First-principles data

- Rb₂CrF₆ (space group Fm-3m): r2SCAN+U volume 17 Å³/atom; vs experiment: volume 17.20 Å³/atom (diffraction)